First-principles data

| Compound | Space group | System | Functional | Remark | Ionization energy [eV] | lab value |
|---|---|---|---|---|---|---|
| CdHgTe2 | - | (001)-oriented film, thickness t ≈ 12 Å (ordered-cell indices), Se substitution at the outermost Te sites | TASK | - | 4.92 | - |
| HfGeO4 | P4/nbm, #125 | (100) slab, film thickness 7.6 Å | r2SCAN+D3(BJ)-ATM | - | 7.83 | - |
| Sn2PtS6 | R-3, #148 | two-dimensional crystal, 1L | r2SCAN+D3(BJ) | - | 7.01 | - |
| In4S3Se3 | C2 | (100) surface, 14.7 Å film | HSEsol | - | 6.40 | - |
| NaSO4 | P-1 | (001) surface, 5.8 Å film | HISS | - | 9.35 | - |
| Sr2CaI6 | - | neutral Sr-site vacancy in a sheet, supercell size: 45 atoms | HSE | - | 6.90 | - |
| CdHg2Zn2Se5 | R3m | (11-20) surface, 8.4 Å film | HSE | - | 6.10 | - |
| PtSnS | Pca21, #29 | (100) slab, film thickness 6.1 Å | MS0 | - | 5.63 | - |
| Ag2HfCl6 | P-31m | sheet, 1 layer | mTASK | - | 6.99 | - |
| ZrI2 | - | neutral Zr-site vacancy in a sheet, supercell size: 36 atoms | GGA-PBEsol | - | 4.11 | - |
| Sr2Ag2PBi | P3m1 | (11-20) surface, 6.9 Å film | HSE | - | 4.23 | - |
| HfZrS3Se | C2/m, #12 | two-dimensional crystal, 3L | MGGAC | doubtful | 6.82 | - |
| In2PSb | Cm | (010) surface, 4.4 Å film | LDA | - | 5.14 | - |
| BeCd2O3 | Cmc21, #36 | (110) slab, film thickness 5.0 Å | SG4 | - | 5.27 | - |
| Cd5S4Se | I-4, #82 | (100) slab, film thickness 9.3 Å | HISS+SOC | - | 6.73 | - |
| ScAgSe2 | P-3m1, #164 | (10-10) slab, film thickness 10.0 Å | LAK | - | 5.67 | - |
| MoSeTe | - | two-dimensional crystal | LDA | - | 5.21 | - |
| CsAlSe2 | C2/c, #15 | (001) slab, film thickness 5.5 Å | rSCAN | - | 5.09 | - |
| Ga2AlAsTe3 | Cm, #8 | (010) slab, film thickness 8.2 Å | r²SCAN | - | 5.50 | - |
| Cd4ZnS4Te | R3m, #160 | (11-20) slab, film thickness 6.2 Å | r2SCAN+D3(BJ) | - | 5.89 | - |
| HfS | I41md, #109 | (110) slab, film thickness 13.1 Å | r2SCAN+D3(BJ) | - | 2.88 | - |
| RhNbO4 | P2/c, #13 | (010) slab, film thickness 17.1 Å | BEEF-vdW | - | 6.78 | - |
| Ca2MnI6 | - | Br incorporated on the I sublattice in a sheet, site fraction 1/24 | r²SCAN | - | 6.52 | - |
| Ca2AlBiO6 | P21/c | (010) surface, 11.1 Å film | HSE | - | 6.81 | - |
| K2NaIrH6 | Fm-3m, #225 | (110) slab, film thickness 5.7 Å | MVS | - | 4.29 | - |
| Zn2TaN3 | Cmc21 | (100) surface, 14.6 Å film | HISS | - | 6.61 | - |
| Pb3CdS4 | Imm2, #44 | (100) slab, film thickness 6.1 Å | optB88-vdW | - | 4.88 | - |
| InGaTe2 | P3m1, #156 | two-dimensional crystal, 2L | LDA | doubtful | 5.18 | - |
| Ag4SiSe4 | Cm, #8 | (010) slab, film thickness 13.2 Å | HISS | - | 6.29 | - |
| ZrS2 | Fd-3m, #227 | (001) slab, film thickness 12.9 Å | HSE | - | 6.45 | ZrS2 (P-3m1): ionisation energy = 6.9 eV (single crystal, (001) face, photoemission threshold) |
| Mg3N2 | P63/mmc, #194 | (10-10) slab, film thickness 12.0 Å | r²SCAN | - | 3.41 | - |
| ScAgTe2 | R3m | (11-20) surface, 8.4 Å film | HSE | - | 5.78 | - |